Calculations on RbTl2Sn2Cl7 (No. 44) with r2SCAN + SOC yield a magnitude of the valence-band spin splitting of 32 meV and a spin splitting of the conduction band of 67 meV.
With DFT (r2SCAN), we obtain for Hf4Nb2Ga3C3 (No. 15) a 4p-projected electron count per Ga site in the occupied bands of 2.2, an occupied Ga 4p band centre relative to E_F of -2.56 eV, a 2p-projected electron count per C site in the occupied bands of 3.2 and an occupied C 2p band centre relative to E_F of -3.95 eV.
With hybrid DFT (HSE06), we obtain for Tl2Hg3S4 (No. 15) a calculated smallest valence-to-conduction band separation at the same k-point of 2.38 eV, a calculated band gap including spin-orbit coupling of 2.23 eV and a calculated lowest direct bandgap including spin-orbit interaction of 2.25 eV. Measurements on it find an optical gap of 2.05 eV (at an unstated temperature).
With r2SCAN+U, we obtain for Sr2GdCu2NbO8 (No. 140) a 4d-projected electron count per Nb site in the occupied bands of 2.5, a centre of gravity of the occupied Nb 4d states with respect to the top of the valence band of -4.52 eV, a 2p-projected electron count per O site in the occupied bands of 5.1 and a centre of gravity of the occupied O 2p states with respect to the top of the valence band of -2.82 eV.
With DFT (r2SCAN), we obtain for LaIr2GaSi (No. 107) a modulus of rigidity (G) of 87.6 GPa, an elastic modulus of 218 GPa, a lateral contraction ratio ν of 0.24, a density ρ of 11.3 g/cm³, a modulus of hydrostatic compression of 140 GPa and a universal anisotropy of 0.20.
Calculations on Mg3RuIr2Sn3 (P-62m) with DFT (r2SCAN) yield a C11 of 223 GPa, a C12 of 126 GPa, a C13 of 78.4 GPa, a C33 of 162 GPa and a C44 of 56.1 GPa.
With r2SCAN+U, we obtain for KCuCo3O8 (No. 12) a formation energy per atom of -1.03 eV/atom.
With DFT (r2SCAN), we obtain for Ba2ZnSbO6 (R-3m) a V/N of 14.4 Å³ per atom.
Calculations on Y2TaB6 (No. 191) with DFT (r2SCAN) yield a closest B–B contact distance of 1.78 Å, a NN Ta–B separation of 2.54 Å and a NN Y–B separation of 2.63 Å.
Calculations on Pd2Pt2SeS3 (P-4m2) with DFT (r2SCAN) yield a 4d-projected electron count per Pd site in the occupied bands of 9.0, an occupied Pd 4d band centre relative to E_F of -2.62 eV, a 5d-projected electron count per Pt site in the occupied bands of 8.7, an occupied Pt 5d band centre relative to E_F of -2.69 eV, a 4p-projected electron count per Se site in the occupied bands of 4.4 and an occupied Se 4p band centre relative to E_F of -3.45 eV.
With DFT (r2SCAN), we obtain for Y2MgSe4 (I-42d) a m_h (∥ ab) of 0.96 m_e and an effective hole mass along the crystallographic c axis of 0.52 m_e.
With r2SCAN+rVV10, we obtain for C2H3KS3 (No. 14) a C46 of 0.0 GPa.
Calculations on Pb2PoI2 (No. 166) with r2SCAN+rVV10 yield a conduction-band effective mass parallel to the ab plane of 0.18 m_e and an electron effective mass along the c axis of 1.6 m_e.
Calculations on HgBiSb (I4mm) with r2SCAN+rVV10 yield a L* (CIELAB colour) of 91, an a* of -3, a b* coordinate in CIELAB colour space of 1 and a C* of 3.
With DFT (r2SCAN), we obtain for Cs3RuF7 (No. 127) a depth of the opposite-spin VBM below the overall VBM of 0.71 eV and an absolute difference between majority- and minority-spin CBM energies of 1.97 eV.
Calculations on Mn2FeTi3(PO4)6 (No. 146) with r2SCAN+U yield a volume scaling exponent of the magnetic moment of 0.02 and a modulus of hydrostatic compression of 127 GPa.
Calculations on orthorhombic TmCoO3 with r2SCAN+U shifted to the HSE06 gap (remark: 4f levels left out) yield a direct absorption edge (α = 1 μm⁻¹) of 3.34 eV, a calculated absorption onset relative to the band gap of 0.11 eV, a direct absorption edge (α = 10 μm⁻¹) of 3.55 eV, an α_dir(589 nm) of 0.00 per μm and an ideal PCE at 0.5 μm absorber thickness (direct transitions only) of 2.0 %.
Calculations on SrNiIrCu (No. 160) with DFT (r2SCAN) yield an average volume of strontium atoms by Bader partitioning of 19.7 Å^3, an average volume of nickel atoms by Bader partitioning of 15.7 Å^3, an average volume of iridium atoms by Bader partitioning of 27.0 Å^3 and an average volume of copper atoms by Bader partitioning of 15.7 Å^3.
Calculations on RbCu4Cl7 (No. 31) with r2SCAN+U+rVV10 yield a V/N of 22.9 Å³ per atom.
Calculations on AgCdAlTe3 (No. 8) with r2SCAN+rVV10 yield a C46 of -4.8 GPa.
With DFT (r2SCAN), we obtain for cristobalite-type BAsO4 (No. 82) a modulus of rigidity (G) of 47.0 GPa, an elastic modulus of 111 GPa, a lateral contraction ratio ν of 0.18, a density ρ of 3.63 g/cm³, a modulus of hydrostatic compression of 55.5 GPa and a universal anisotropy of 0.88. Experimentally, it has a density of 3.64 g/cm³ (tetragonal, 298 K) and a bulk modulus of 49 GPa (powder, high-pressure X-ray diffraction).
Calculations on NiPS3 (C2/m) with DFT (r2SCAN) yield a Curie–Weiss temperature of -158 K. In the lab, NiPS3 (C2/m) shows a Curie-Weiss temperature of -712 K.
Calculations on K4TlPu3O12 (No. 69) with r2SCAN shifted to the HSE06 gap yield an a-axis refractive index at 589 nm of 2.20, a refractive index along the b axis at 589 nm of 2.58 and a refractive index n_c at 589 nm of 2.69.
Calculations on K2SnO2 (P212121) with DFT (r2SCAN) yield a C11 of 52.6 GPa, a C12 of 16.1 GPa, a C13 of 7.7 GPa, a C22 of 55.6 GPa, a C23 of 13.0 GPa and a C33 of 45.1 GPa.